DFT results

| Crystal | Symmetry | System | measured | Functional | Remark | Result |
|---|---|---|---|---|---|---|
| β-iron monoboride | - | - | saturation moment per atom 0.56 μB (extrapolated to 0 K) | PBE | - | net magnetic moment 0.58 μB/atom |
| CoF2 | P42/mnm | - | formation enthalpy -692 kJ/mol (single crystal, 298 K) | PBEsol | - | formation energy -1.63 eV/atom |
| NaCl-type cerium mononitride | - | - | volume 15.73 Å³/atom (diffraction) | r2SCAN | - | volume 16.4 Å³/atom |
| SnP2S6 | R3 | on the r2SCAN+rVV10 structure | - | G₀W₀@r2SCAN | - | theoretical least direct gap 2.70 eV |
| spinel CuRh2S4 | Fd-3m, cubic | - | - | BLYP | - | net magnetic moment 0.00 μB/atom |
| dicalcium nitride | R-3m, rhombohedral | - | - | vdW-DF-cx | - | elastic constant C33 57.9 GPa; elastic constant C44 4.3 GPa; elastic constant C66 38.0 GPa |
| beta-NaFeO2-type lithium selenogallate | - | at the r²SCAN equilibrium geometry | band gap 3.34 eV (single crystal, 298 K) | QSGW | - | theoretical band gap 4.33 eV |
| 1T-SnSe2 | P-3m1 | - | formation enthalpy -124.7 kJ/mol (298 K) | vdW-DF2 | - | formation energy -0.25 eV/atom |
| Sc5Sn3 | P6_3/mcm, hexagonal | - | a = 8.35, c = 6.055 Å (diffraction) | PBE | - | lattice constant a 8.451 Å; lattice constant c 6.101 Å |
| strontianite (strontium carbonate) | Pnma, orthorhombic | - | bulk modulus 59 GPa (strontianite (aragonite type), single crystal, 298 K, adiabatic, aggregate from single-crystal stiffnesses, Brillouin spectroscopy) | PBEsol, Reuss's bound, as under hydrostatic pressure | - | bulk modulus 60 GPa |
| La3Se4 | I-43d | - | Debye temperature 195 K (calorimetric) | HSE06+D3 | - | Debye temperature 259 K |
| orthorhombic lithium copper vanadate | - | - | a = 5.662, c = 8.758 Å (orthorhombic, Imma setting, diffraction, on the paper's own axes) | LDA | - | lattice constant a 5.586 Å; lattice constant b 5.645 Å; lattice constant c 8.517 Å |
| Ba3Bi2TeO9 | P-3c1 | - | - | vdW-DF2 | - | formation energy -2.14 eV/atom |
| Li2EuGeS4 | I-42m, tetragonal | - | - | LAK | - | volume 21.2 Å³/atom |
| CASN | Cc, monoclinic | - | - | revPBE | - | volume 12.1 Å³/atom |
| AuIn2 | Fm-3m, cubic | - | - | rVV10 | - | isotropic shear modulus 14.9 GPa; isotropic Young's modulus 40.7 GPa; isotropic Poisson's ratio 0.364; elastic constant C11 68.6 GPa; elastic constant C12 40.7 GPa; elastic constant C13 40.7 GPa |
| monoclinic cupric fluoride | - | - | - | r2SCAN+U | in its own antiferromagnetic order | net magnetic moment 0.00 μB/atom |
| fluorite uranium(IV) oxide | - | - | a = 5.47 Å (cubic) | vdW-DF2 | - | lattice constant a 5.587 Å |
| sulvanite Cu3VS4 | P-43m | - | a = 5.38 Å (H2_4, diffraction) | PBE | - | lattice constant a 5.432 Å |
| EuCdGeSe4 | Ama2 | - | a = 10.752, b = 10.627, c = 6.674 Å (293 K, X-ray diffraction, on the paper's own axes) | vdW-DF3-opt2 | - | lattice constant a 10.624 Å; lattice constant b 10.458 Å; lattice constant c 6.702 Å |
| nantokite (cuprous chloride) | - | - | C44 13.6 GPa (single crystal, 300 K) | vdW-DF2 | - | elastic constant C33 45.8 GPa; elastic constant C44 11.1 GPa; elastic constant C66 11.1 GPa |
| NaCl-type lanthanum antimonide | - | - | volume 33.93 Å³/atom (diffraction) | rev-vdW-DF2 | - | volume 34.4 Å³/atom |
| anatase titania | I4_1/amd, tetragonal | - | highest zone-centre phonon 639 cm⁻¹ (anatase, powder, Raman) | vdW-DF2 | without LO-TO splitting | highest zone-center phonon frequency 594 cm-1 |
| Zr5Ge3 | P6_3/mcm, hexagonal | - | - | PBE+D3 | - | volume 19.3 Å³/atom |